Cs2Pt3USe6 (Fmmm): calculated and measured properties

Volume: calculated: r²SCAN+rVV10 28.71 Å³/atom | experiment: 28.44 Å³/atom (100 K, diffraction)